According to r2SCAN+D3(BJ), arsenic triselenide [No. 12] (-1% uniaxial deformation along [010]) has a cell volume per atom of 24.0 Å^3/atom. When unstrained As2Se3 (C2/m) is measured, the volume is 23.13 Å³/atom (diffraction).
At the PET-OMat-S (machine-learned potential) level, PtRh4Au4 [I4/mmm] shows a shear modulus (VRH average) of 51.77 GPa, a Young's modulus E in the Hill approximation of 141.3 GPa, a single-crystal elastic constant C11 of 259.1 GPa, a single-crystal elastic constant C12 of 114.4 GPa, a single-crystal elastic constant C13 of 150.4 GPa and a single-crystal elastic constant C33 of 219.9 GPa.